DFT results

At the HSE level, a N substitutional on O (site 3 of 3) in double perovskite HfLa2MgO6 (8.33% N) shows a calculated widest gap near the Fermi level of 2.917 eV, a calculated gap between filled and empty levels of 2.104 eV, a net spin moment of the cell of 1 μB and a largest spin moment on one atom of 0.708 μB.
According to HSE, Hf substituting for Cu in chalcopyrite CuGaS2 (space group I-42d) (1 in 8) (remark: doubtful: the moment doesn't fit the electron count, so bands are partly filled on this k-mesh) has a calculated widest gap near the Fermi level of 1.668 eV, a calculated gap between filled and empty levels of 0.000 eV, a net spin moment of the cell of 0.750 μB and a largest spin moment on one atom of 0.469 μB. As measured, undoped CuGaS2 (chalcopyrite, I-42d) has a band gap of 2.4 eV.
According to GGA-PBEsol, a Hf substitutional on Sc in AlIn2ScN4 (space group Amm2) (1 in 4) has a calculated widest gap near the Fermi level of 1.214 eV and a calculated gap between filled and empty levels of 0.000 eV.
At the vdW-DF level, delafossite AlCuO2 (space group R-3m) shows a calculated widest gap near the Fermi level of 2.104 eV and a calculated gap between filled and empty levels of 2.104 eV.
At the HSE level, a Cu substitutional on Hg in Hg2CdS3 (space group Cmc2_1) (1 in 12) shows a calculated widest gap near the Fermi level of 0.387 eV, a calculated gap between filled and empty levels of 0.352 eV and a largest spin moment on one atom of 0.506 μB.
At the HSE level, an In substitutional on Mg in MgSiO3 perovskite (1 in 8) shows a calculated widest gap near the Fermi level of 5.097 eV, a calculated gap between filled and empty levels of 1.071 eV, a net spin moment of the cell of 1 μB and a largest spin moment on one atom of 0.284 μB. Measurements on undoped MgSiO3 (enstatite, Pbca) find a band gap of 8.8 eV (300 K, normal-incidence specular reflectance).
At the HSE level, a neutral Sc vacancy (site 2 of 2) in Al2GaSc3N6 (space group P-3m1) (48-atom cell) (remark: doubtful: the moment doesn't fit the electron count, so bands are partly filled on this k-mesh) shows a calculated widest gap near the Fermi level of 2.011 eV, a calculated gap between filled and empty levels of 0.000 eV, a net spin moment of the cell of 2.5 μB and a largest spin moment on one atom of 0.263 μB.
At the DD-r2SCANH level, a S substitutional on Cl in ZrRb2ClBr5 (space group I4mm) (1 in 4) (remark: doubtful: the cell's symmetry or starting geometry may have kept it from a lower structure) shows a calculated widest gap near the Fermi level of 3.042 eV and a calculated gap between filled and empty levels of 3.042 eV.
At the vdW-DF-cx level, Si2SSe3 (space group Cm) shows a calculated widest gap near the Fermi level of 2.175 eV and a calculated gap between filled and empty levels of 2.175 eV.
According to HSE, a Sr substitutional on Na in NaBTiO4 (space group I-4) (1 in 5) has a calculated widest gap near the Fermi level of 3.703 eV, a calculated gap between filled and empty levels of 2.184 eV, a net spin moment of the cell of 1 μB and a largest spin moment on one atom of 0.742 μB.
According to B3LYP, a Ge substitutional on Ta in TaBiBa2O6 (space group C2/m) (1 in 4) has a calculated widest gap near the Fermi level of 2.723 eV, a calculated gap between filled and empty levels of 0.000 eV and a largest spin moment on one atom of 0.073 μB. In the lab, TaBiBa2O6 (R-3) shows a band gap of 3.2 eV (film, 40 nm, optical absorption).
At the PBE0 level, FeGe5N6O3 (space group P1) (middle pair) (remark: doubtful) shows a calculated widest gap near the Fermi level of 2.160 eV.
At the DD-r2SCANH level, an Al substitutional on In in weberite-type InAg2MgF7 (1 in 4) shows a calculated widest gap near the Fermi level of 6.035 eV and a calculated gap between filled and empty levels of 6.035 eV.
According to HSE, Ti3SiO8 (space group P2/m) has a calculated widest gap near the Fermi level of 3.078 eV and a calculated gap between filled and empty levels of 3.078 eV.
According to HSE12, a neutral Xe interstitial defect in Ca2LiNSe (space group P4/mmm) (40-atom cell) has a calculated widest gap near the Fermi level of 1.986 eV and a calculated gap between filled and empty levels of 1.986 eV.
According to GW (G0W0@r2SCAN), In2MgGeO6 (space group R3) has a calculated widest gap near the Fermi level of 3.923 eV and a calculated gap between filled and empty levels of 3.923 eV.
At the HSE level, a Mn substitutional on Cu in stannite HgCu2GeS4 (1 in 8) (remark: doubtful: the moment doesn't fit the electron count, so bands are partly filled on this k-mesh) shows a calculated widest gap near the Fermi level of 0.900 eV, a calculated gap between filled and empty levels of 0.000 eV, a net spin moment of the cell of 4.998 μB and a largest spin moment on one atom of 4.416 μB. As measured, undoped HgCu2GeS4 (high-temperature orthorhombic, Pmn21) has a band gap of 1.6 eV.
According to HSE06+D3, a Lu substitutional on Bi in skippenite (Bi2Se2Te) (7.14% Lu) has a calculated widest gap near the Fermi level of 1.607 eV and a calculated gap between filled and empty levels of 1.607 eV. As measured, undoped Bi2Se2Te (alloy, R-3m) has a band gap of 0.25 eV (ARPES at 10-80 K).
At the HSE level, a Zr substitutional on Ti in orthorhombic perovskite TiBaO3 (12.5% Zr) shows a calculated widest gap near the Fermi level of 3.923 eV and a calculated gap between filled and empty levels of 3.923 eV. Experiment gives undoped TiBaO3 (tetragonal, P4mm) a band gap of 3.3 eV.
At the evGW0@r2SCAN level, a neutral Br-on-Cl antisite in SrClBr (space group P4/nmm) (24-atom cell) shows a calculated widest gap near the Fermi level of 6.474 eV and a calculated gap between filled and empty levels of 6.474 eV.
At the PBEsol+D3 level, Al10Pb2Ga13N25 (space group P1) (middle pair) shows a calculated widest gap near the Fermi level of 1.615 eV and a calculated gap between filled and empty levels of 0.456 eV.
At the LAK level, a P substitutional on Mg in MgO2 (space group Pa-3) (1 in 8) shows a calculated widest gap near the Fermi level of 1.026 eV and a calculated gap between filled and empty levels of 0.000 eV. In the lab, MgO2 (Pa-3) shows an optical gap of 4.41 eV (nanostructure, UV-Vis absorption).
At the DD-RSH-CAM level, a Zr substitutional on I (site 2 of 4) in AuNaI4O12 (space group P1) (1 in 8) shows a calculated widest gap near the Fermi level of 3.602 eV, a calculated gap between filled and empty levels of 3.602 eV, a net spin moment of the cell of 1 μB and a largest spin moment on one atom of 0.361 μB. In the lab, undoped AuNaI4O12 (P1) shows a band gap of 2.6 eV.
According to r2SCAN-L, a neutral Nb antisite on the I site in VNbI6 (space group P-31m) (24-atom cell) has a calculated widest gap near the Fermi level of 0.241 eV and a calculated gap between filled and empty levels of 0.241 eV.
According to mBJ, a neutral Ga vacancy (site 2 of 5) in InGa5As5Sb (space group Pm) (24-atom cell) has a calculated widest gap near the Fermi level of 0.810 eV and a calculated gap between filled and empty levels of 0.000 eV.
According to HSE12, KTaO3 (space group Pm-3m) has a calculated widest gap near the Fermi level of 4.053 eV and a calculated gap between filled and empty levels of 4.053 eV. As measured, it has a band gap of 3.5 eV (n-type).
At the HSE level, As substituting for N (next to 2 Ga and 2 In) in InGa4N5 (space group Imm2) (1 in 15) shows a calculated widest gap near the Fermi level of 1.206 eV and a calculated gap between filled and empty levels of 1.206 eV. As measured, InGa4N5 (alloy, P63mc) has a band gap of 2.58 eV (film, 51 nm, band-edge photoluminescence peak).
At the AM05 level, Cs2GeSe3 (space group C2/m) shows a calculated widest gap near the Fermi level of 1.760 eV and a calculated gap between filled and empty levels of 1.760 eV.
At the r2SCAN50 level, a Sn substitutional on Ga in GaZn2AgSe4 (space group Pm) (1 in 4) (remark: doubtful) shows a calculated widest gap near the Fermi level of 2.270 eV.
At the LC-ωPBE level, a Co substitutional on Au in AuYCaSeTe2 (space group Cmcm) (1 in 6) shows a calculated widest gap near the Fermi level of 5.677 eV, a calculated gap between filled and empty levels of 5.677 eV, a net spin moment of the cell of 2 μB and a largest spin moment on one atom of 1.854 μB.
At the r²SCAN level, an Al substitutional on Ge in In2Na2GeSe6 (space group Cc) (1 in 4) shows a calculated widest gap near the Fermi level of 1.418 eV and a calculated gap between filled and empty levels of 0.327 eV. Experiment gives undoped In2Na2GeSe6 (Cc) an optical gap of 2.47 eV (at an unstated temperature).
According to DSH, ScSi2TaO8 (space group I-4) has a calculated widest gap near the Fermi level of 6.468 eV and a calculated gap between filled and empty levels of 6.468 eV.